Formula	Space group	System	Functional	Remark	Result	expt.
HfV$_2$O$_6$	C2/m	-	TPSSh	-	computed largest energy gap near the Fermi level 1.779 eV; computed HOMO-LUMO gap 1.779 eV; largest single-site spin moment (m$_{max}$) 0.983 μB	-
Sc$_8$As$_3$Te$_3$Se	R$\bar{3}$m	neutral native Te interstitial, 30-atom simulation cell	r2SCAN meta-GGA	-	density of electronic states g(E) within roughly 0.4 eV on either side of the Fermi level 0.486 states/eV per atom	-
Ag3Cu4	R-3m	(11-20) surface, 6.8 Å film	LDA (VWN)	doubtful: the k-mesh, or the interpolation on it, may be too coarse	density of electronic states g(E) within roughly 0.2 eV on either side of the Fermi level 0.340 states/eV per atom	-
Hf$_2$Ti$_4$In$_3$	C2/m	-	r2SCAN meta-GGA	-	formation energy -0.19 eV/atom	-
CuHg$_2$BSe$_4$	I$\bar{4}$	Zn substitutional on Cu, sublattice concentration 1/5	r2SCAN+SOC	-	substitution energy E$_{sub}$ -0.25 eV	-
NiCuTe	P4/nmm	-	PET-OMat-S (machine-learned potential)	-	formation energy -0.09 eV/atom	-
VTiTaO$_6$	P4$_2$nm	neutral antisite Ti on the vanadium sublattice, 36-atom simulation cell	r2SCAN meta-GGA	-	total spin moment per cell 7 μB; largest single-site spin moment (m$_{max}$) 1.771 μB	-
Au$_3$Sn$_2$Bi$_2$ (110)	C2/m	4.0 Å thick layer	DFT (PBEsol)	-	surface energy σ 0.54 J/m2	-
Zr$_2$Nb$_2$Pd	I4/mmm	-	optB88-vdW	-	density of electronic states g(E) within roughly 0.4 eV on either side of the Fermi level 0.915 states/eV per atom	-
magnesium orthotitanate	P4$_1$22	Mn substitutional on Ti, sublattice concentration 1/4	PBEsol+SOC	-	total spin moment per cell 3.001 μB; largest single-site spin moment (m$_{max}$) 2.738 μB; highest atom-resolved orbital moment m$_L$ in absolute value 0.020 μB	-
VIrAl2	Fm-3m	(110) surface, 6.4 Å film	HLE17	-	magnetization M 0.82 μB/atom	-
In$_5$AlN$_4$As$_2$	P3m1	-	MS0	-	density of electronic states g(E) within roughly 0.4 eV on either side of the Fermi level 0.145 states/eV per atom	-
V$_3$W$_3$Ge$_2$	R32	-	DFT (PBEsol)	-	average volume per atom 14.0 Å³/atom	-
Li$_2$Ni$_{13}$Au$_5$	C2/m	middle one of the dopant pairs	HSE12s	doubtful: it includes the strain energy of another functional's geometry	pair binding energy (negative = bound) 3.698 eV	-
half-Heusler NbIrGe	-	neutral interstitial Li atom, 24-atom simulation cell, with respect to the elemental phases	HSE06 hybrid DFT	doubtful: it includes the strain energy of another functional's geometry	formation energy E$_f$ 0.44 eV	-
copper indium sulfide (11$\bar{2}$0)	R3m	5.8 Å thick layer	GW (G0W0@r2SCAN)	-	computed smallest direct gap 1.354 eV	bulk CuInS2 (I-42d): band gap 1.5 eV (optical absorption and thermoreflectance)